Computed values

With r2SCAN, we obtain for AlNbO4 (Pbcn) (-1.2% biaxial strain in the (001) plane) (remark: without LO-TO splitting) a top zone-centre optical mode of 873 cm^-1. Calculations on hexagonal In2MgPb (P63/mmc) with MACE-MPA-0 (machine-learned potential) (remark: without LO-TO splitting) yield a top zone-centre optical mode of 183 cm^-1. Calculations on a two-dimensional structure of WS2 (on the lattice of WSe2) with Stillinger-Weber (force field) (remark: without LO-TO splitting) yield a top zone-centre optical mode of 486 cm^-1. Calculations on trigonal GaAlAs2 (P3m1) with PBE (remark: without LO-TO splitting) yield a top zone-centre optical mode of 358 cm^-1. With PBE+D3(BJ), we obtain for CuPt-type InGaP2 (remark: without LO-TO splitting) a top zone-centre optical mode of 354 cm^-1. In the lab, InGaP2 (alloy, F-43m) shows a highest zone-centre phonon of 372 cm⁻¹ (infrared transmission). With PBE, we obtain for KCdCl3 (Pm-3m) (remark: without LO-TO splitting) a top zone-centre optical mode of 233 cm^-1. With EAM (force field), we obtain for cubic CoAl3 (Pm-3m) (+1.2% uniaxial strain along [111]) (remark: without LO-TO splitting) a top zone-centre optical mode of 379 cm^-1. With PBE+D3(BJ), we obtain for rhombohedral Sb2SeTe2 (R3m) (remark: without LO-TO splitting) a top zone-centre optical mode of 179 cm^-1. In experiments on Sb2SeTe2 (rhombohedral tetradymite-type, R-3m), the highest zone-centre phonon is 168 cm⁻¹ (300 K, polarised micro-Raman). With PET-MAD-S 1.6 (machine-learned potential), we obtain for 4H-Ge (P63/mmc) (+3% biaxial strain in the (10-10) plane) (remark: without LO-TO splitting) a top zone-centre optical mode of 278 cm^-1. In the lab, unstrained Ge (diamond type, Fd-3m) shows a highest zone-centre phonon of 301 cm⁻¹ (Raman scattering). With PET-OMAD-S (machine-learned potential), we obtain for rhombohedral Sn3SiS8 (R-3m) (remark: without LO-TO splitting) a top zone-centre optical mode of 401 cm^-1. With PBEsol, we obtain for rhombohedral MgHgSe2 (R3m) (remark: without LO-TO splitting) a top zone-centre optical mode of 270 cm^-1. Calculations on Cs2YAsSe (P-6m2) (+1.6% uniaxial strain along [11-20]) with PBEsol (remark: without LO-TO splitting) yield a top zone-centre optical mode of 226 cm^-1. Calculations on tetragonal PtNi2 (I4/mmm) with r2SCAN (remark: without LO-TO splitting) yield a top zone-centre optical mode of 252 cm^-1. Calculations on δ-TiN with LDA (remark: without LO-TO splitting) yield a top zone-centre optical mode of 554 cm^-1. Calculations on cubic RuNiSi (F-43m) with r2SCAN (remark: without LO-TO splitting) yield a top zone-centre optical mode of 290 cm^-1. With LDA, we obtain for orthorhombic Ga3AlP3Sb (Amm2) (remark: without LO-TO splitting) a top zone-centre optical mode of 450 cm^-1.